1. SiTe (space group P-3m1): r2SCAN+rVV10 volume 25.7 Å³ per atom
2. Nb5Ru (space group P4/mmm), (110) surface, 9.1 Å film: PET-OMat-S (machine-learned potential) surface energy 2.16 J/m²
3. HfSn₄S₆Se₄ (space group P3m1), neutral vacant sulfur site (site 3 of 6), 45-atom cell: HISS+SOC calculated widest gap near the Fermi level 1.140 eV, calculated gap between filled and empty levels 1.140 eV
4. PdNi(11-20) slab (space group P3m1), 6.6 Å film: DFT (PBEsol) surface energy 2.03 J/m²
5. In₈PAs₃Sb₄ (space group Pmm2): optPBE-vdW formation energy -0.14 eV per atom
6. Ta2Sn3SSe9 (space group P3m1), neutral Se vacancy (site 2 of 9), 45-atom cell, from the pure elements: r2SCAN+D3(BJ) formation energy 2.76 eV
7. disodium oxide (space group P4₂/mnm): PBEsol+D3 calculated band gap 1.08 eV
8. Mg2AuZn3 (space group Fmmm), neutral Mg vacancy (next to 4 Au, 2 Mg and 8 Zn), 36-atom cell: DFT (r2SCAN) mean outward shift of the defect site's first shell of neighbours -0.074 Å, largest shift of a host atom 0.281 Å
9. Ca₆Sn₂O (space group Fm-3m), neutral vacant tin site, 36-atom cell: DFT (LDA) (remark: doubtful: the moment doesn't fit the electron count, so bands are partly filled on this k-mesh) net spin moment of the cell 1.461 μB, largest spin moment on one atom 0.023 μB
10. Sc₄CP₂(1 0 0) slab (space group Pbam), 12.9 Å film: DFT (r2SCAN) density of states within about 0.2 eV of the Fermi level 0.755 states/eV per atom
11. Pd₄AgO₈(1 1 0) slab (space group C2/m), 10.4 Å film: DFT (r2SCAN) work function 6.58 eV
12. LaSc₂In₃(1 0 1) slab (space group P4/mmm), 10.3 Å film: hybrid DFT (HSE06) (remark: doubtful: it includes the strain energy of another functional's geometry) surface energy 1.06 J/m²
13. cabriite (Pd₂CuSn), neutral hydrogen at an interstitial site, 32-atom cell: DFT (r2SCAN) density of states within about 0.4 eV of the Fermi level 0.428 states/eV per atom
14. BeTi (space group Pm-3m), neutral vacant beryllium site, 64-atom cell: hybrid DFT (HSE06) calculated gap between filled and empty levels 0.000 eV
15. barium zincate(1 0 0) slab (space group Pna2₁), 9.5 Å film: HISS calculated smallest direct gap 3.317 eV
16. ScTaAu₈ (space group P4/m): MACE-MPA-0 (machine-learned potential) formation energy -0.26 eV per atom
17. FeCoAl₂(1 1 0) slab (space group Fm-3m), 10.0 Å film: DFT (PBEsol) density of states within about 0.2 eV of the Fermi level 1.045 states/eV per atom, spin polarisation near the Fermi level -40.02 %, largest spin moment on one atom 1.995 μB
18. cobalt distannide (space group I4/mcm), aluminum incorporated on the cobalt sublattice, 1 in 8: DFT (r2SCAN) density of states within about 0.4 eV of the Fermi level 0.509 states/eV per atom
19. TaNb2W3Al2 (space group C2): DFT (PBEsol) density of states within about 0.4 eV of the Fermi level 0.924 states/eV per atom, energy of mixing from Ta3W3Al2 and Nb3W3Al2 in the R32 structure -0.178 meV/atom
20. Ti₂MoPd(1 1 0) slab (space group Fm-3m), 11.0 Å film: DFT (LDA) density of states within about 0.2 eV of the Fermi level 0.782 states/eV per atom
21. NiAu5 (space group C2/m), (100) surface, 17.5 Å film: DFT (r2SCAN) surface energy 1.00 J/m²
22. lanthanum orthoferrite (space group R-3c): DFT (PBEsol) volume 11.2 Å³ per atom; vs measured: LaFeO3 (Pnma): volume = 12.14 Å³/atom (275 K, diffraction)
23. Ta₄PdIr₁₁ (space group P4/mmm), middle pair: DFT (PBEsol) density of states within about 0.4 eV of the Fermi level 0.397 states/eV per atom
24. Ti₃AlN (space group Cmcm): DFT (LDA) density of states within about 0.4 eV of the Fermi level 0.683 states/eV per atom
25. Ca₃CuIn₃Si₂(10-10) slab (space group P-62m), 12.5 Å film: DFT (r2SCAN) mean distance to the nearest neighbour 2.832 Å, distance between the film's outermost nuclei 11.38 Å, shortest distance between two atoms 2.697 Å
26. Ga₄NP₃ (space group P3m1), neutral antisite phosphorus on the nitrogen sublattice, 32-atom cell, from the pure elements: r2SCAN+D3(BJ) (remark: doubtful: it includes the strain energy of another functional's geometry) formation energy -1.21 eV
27. NH4At (space group P-43m): hybrid DFT (HSE06) calculated band gap 3.23 eV
28. AgSbGa₂S₅ (space group P3m1): DFT (LDA) (remark: doubtful: it includes the strain energy of another functional's geometry) formation energy -0.45 eV per atom
29. MgPb3Sn2Se6 (space group P3m1), neutral Mg-on-Sn antisite (site 1 of 2), 36-atom cell, from the pure elements: DFT (LDA) (remark: doubtful: it includes the strain energy of another functional's geometry) formation energy -1.34 eV
30. TaMoFe₄(10-10) slab (space group P-3m1), 8.1 Å film: DFT (PBEsol) magnetic moment 0.72 μB per atom
31. Ta8Ag (space group I4/mmm), Cd substituting for Ag, 1 in 5: DFT (PBEsol) substitution energy 0.12 eV
32. Mg2SeTe (space group R-3m), (11-20) surface, 12.1 Å film: TASK electron affinity 2.25 eV